L12 ZrPt3 (space group Pm-3m)
functional: rSCAN
V/N: 16.3 Å³/atom
experiment: volume 15.88 Å³/atom (diffraction)